With GGA-PBE, we obtain for sodium aluminum hydride (NaAlH₄) [P-1, no. 2] a V/N of 17.1 Å^3/atom. Experimentally, NaAlH4 (I41/a) has a volume of 11.92 Å³/atom (diffraction).

Calculations on MnTh₃Sb₄N₂ [P4/nmm, no. 129] with r²SCAN yield a theoretical density of 8.58 g/cm³, a ΔE vs. competing phases of 16 meV/atom, a cohesive energy of 5.29 eV atom⁻¹ and a density of states at the Fermi level of 0.19 per eV per atom.

With r2SCAN+rVV10, we obtain for Mn2CrF6 [P-1] a calculated minimum direct band gap of 1.52 eV.

With r2SCAN+U, we obtain for manganese oxide (Mn₃O₄) [I-42m, no. 121] a calculated bandgap of 0.69 eV.

With r2SCAN+rVV10, we obtain for potassium gold iodide (KAuI₃) [P2₁/c, no. 14] (no spin) a calculated bandgap of 0.56 eV.

Calculations on Mg₂Pb₆Ge₁₁O₃₀ [R-3, no. 148] with r2SCAN+rVV10 yield an elastic shear modulus of 28 GPa and a Young's modulus E of 71 GPa.

With r2SCAN+rVV10, we obtain for lanthanum ytterbium arsenide (LaYbAs) [P4/nmm, no. 129] an E_form of -1.14 eV atom⁻¹.

With HISS, we obtain for sodium magnesium tin selenide (Na₂MgSnSe₄) [P2/m, no. 10] a calculated HISS band gap of 1.00 eV and a calculated smallest vertical gap relative to the band gap Eg, both from HISS of 0.24 eV.

With GGA-PBE, we obtain for GdCu₄In intermetallic [F-43m, no. 216] an E_form of -0.27 eV atom⁻¹.

Calculations on As₂Te₉Cl₄ [C2, no. 5] with HSE yield a calculated minimum direct band gap of 1.36 eV.

Calculations on lanthanum manganese silicide (LaMnSi₂) [Cmcm, no. 63] with GGA-PBEsol (remark: the magnetic order is undecided) yield a total magnetic moment per atom of 0.46 μ_B/atom. Experiment gives it a net moment of 0.45 μB/atom (extrapolated to infinite field, at 4.2 K, by magnetic measurements, on a polycrystal).

With r2SCANh, we obtain for lithium magnesium sulfide (Li₂MgS₂) [P6₃mc, no. 186] a calculated minimum direct band gap of 4.77 eV, a theoretical density of 1.81 g/cm³ and a ΔE vs. competing phases of 31 meV/atom.

With r2SCAN+rVV10, we obtain for cesium chromium bromide (CsCrBr₃) [Cmcm, no. 63] a V/N of 31.1 Å^3/atom. In the lab, CsCrBr3 (P63mc) shows a volume of 32.44 Å³/atom (diffraction).

Calculations on Fe₂Ge₂O₇ [C2/m, no. 12] with HSE yield a V/N of 11.6 Å^3/atom.

Calculations on calcium tantalum fluoride (CaTaF₇) [Cmcm, no. 63] with HSE yield an E_form of -3.65 eV atom⁻¹.

Calculations on K₂Sb₂Si₅O₁₆ [P1, no. 1] with r²SCAN yield a total magnetic moment per atom of 0.00 μ_B/atom.

With r²SCAN, we obtain for NaOsO3 [Fd-3m] a maximum magnetic moment on an individual atom of 1.13 Bohr magnetons, a magnetization of 0.00 T and an energetic preference for ferromagnetism over the lowest-lying alternative ordering of -209 meV per magnetic atom. As measured, NaOsO3 (perovskite, Pnma) has an ordered moment of 1 μB (for Os).

With r2SCAN+rVV10, we obtain for protactinium osmium selenide (PaOsSe₄) [P2/m, no. 10] an E_form of -0.83 eV atom⁻¹.

With GGA-PBE, we obtain for SiC [R-3m] a V/N of 10.7 Å^3/atom. When SiC (R3m) is measured, the volume is 10.35 Å³/atom (diffraction).

Calculations on LuOCl [P4/nmm] with r²SCAN yield a V/N of 16.2 Å^3/atom.

Calculations on CuZnO2 [C2/m] with r²SCAN yield an E_form of -1.10 eV atom⁻¹.

With r2SCAN+D4, we obtain for HfSeS [P3m1, no. 156] a V/N of 24.2 Å^3/atom.

Calculations on strontium iodide (SrI₂) [Pnma, no. 62] with HSE yield a calculated bandgap of 4.70 eV.

Calculations on Ba₆S₆H₂F₆ [P1, no. 1] with r2SCAN+rVV10 yield a theoretical density of 4.42 g/cm³ and a cohesive energy of 4.76 eV atom⁻¹.

With r2SCAN0, we obtain for alpha-cristobalite SiO₂ [P4₁2₁2, no. 92] a total magnetic moment per atom of 0.00 μ_B/atom.

With r2SCAN+D4, we obtain for C₃H₆S₃ [Pmn2₁, no. 31] a V/N of 11.4 Å^3/atom.

With r²SCAN, we obtain for magnesium copper hydride (MgCu₃H) [Pm-3m, no. 221] an E_form of 0.08 eV atom⁻¹.

With r²SCAN, we obtain for neptunium nickel boride (NpNiB₄) [I4/mmm, no. 139] a theoretical density of 9.25 g/cm³, a ΔE vs. competing phases of -26 meV/atom, a cohesive energy of 6.19 eV atom⁻¹ and a density of states at the Fermi level of 0.45 per eV per atom.

Calculations on gold antimonide (Au₂Sb₃) [R-3m, no. 166] with r2SCAN+rVV10 yield an E_form of -0.01 eV atom⁻¹.

Calculations on lithium holmium oxide (LiHoO₂) [I4₁/amd, no. 141] with r²SCAN (remark: 4f moments left out) yield a total magnetic moment per atom of 0.00 μ_B/atom.

With r2SCAN+rVV10, we obtain for OsScSr₂O₆ double perovskite a total magnetic moment per atom of 0.00 μ_B/atom.

Calculations on Rb₂Ge₂O₃ [R-3m, no. 166] with G₀W₀@HSE06 yield a minimum direct energy gap Eg from HSE06-based G₀W₀ of 3.16 eV and an Eg^dir − Eg (HSE06+G0W0) of 0.00 eV.